DFT results

W2MoIrO8 (tungsten molybdenum iridium oxide) (Cmm2)
functional: revTPSS
remark: doubtful: it includes the strain energy of another functional's geometry
formation energy from the elements: -1.49 eV per atom

pyrargyrite silver thioantimonite (R3c), biaxially strained by -0.8% in the (0001) plane
functional: HSE06@PBE
theoretical minimum direct band gap: 1.785 eV

CdNiO2 (cadmium nickel oxide) (Fd-3m)
functional: GGA-PBE
largest local magnetic moment (spin contribution): 1.529 Bohr magnetons

YGaAl2N4 (Pm), on the lattice of InGaAl2N4
functional: GGA-PBEsol
conduction-band effective mass: 0.28 m_e

SnGe (tin germanide) (I-4m2)
functional: GGA-PBEsol
cell volume per atom: 22.5 Å3/atom

CoNi3 (P63/mmc)
functional: GGA-PBEsol
cell volume per atom: 10.4 Å3/atom

magnesium oxide (Fm-3m), -3% [111] uniaxial strain
functional: GW (G0W0@PBE)
theoretical minimum direct band gap: 6.881 eV
measured: unstrained MgO (Fm-3m): band gap = 7.8 eV

Rb2TaNbO6 (rubidium tantalum niobium oxide) (Fm-3m)
functional: RPBE
theoretical minimum direct band gap: 1.733 eV

HfSn2SiO8 (Pmmm), biaxially strained by +1% in the (001) plane
functional: rSCAN
conduction-band effective mass: 0.30 m_e

naquite (iron monosilicide)
functional: GGA-PBE
remark: doubtful: it includes the strain energy of another functional's geometry
formation energy from the elements: -0.45 eV per atom
measured: formation enthalpy = -76.9 kJ/mol (298 K)

intermetallic Ag2CuAl (I-4m2)
functional: r2SCAN+D3(BJ)
N(E) within ~0.2 eV of EF: 0.298 states/eV per atom
⟨vF⟩: 10.71 10⁵ m/s

MnFePd6 (Fm-3m), +1.5% biaxial strain in the (001) plane
functional: GGA-PBE
magnetic moment per atom: 1.11 μ_B/atom

ZnHgSeTe (R3m)
functional: SevenNet-0 (machine-learned potential)
remark: without LO-TO splitting
ω_max(Γ): 168 cm-1

AuIn8Sb (gold indium antimonide) (C222)
functional: GGA-PBE
N(E) within ~0.2 eV of EF: 0.479 states/eV per atom

intermetallic Pt2MnGa (Fm-3m), fixed Ni2MnGa cell
functional: GGA-PBEsol
magnetic moment per atom: 0.93 μ_B/atom

barium antimonate (P-31m), biaxially strained by +2.4% in the (0001) plane
functional: r²SCAN
frequency of the lowest Γ-point optical mode (negative values denote imaginary frequencies): 90.44 cm-1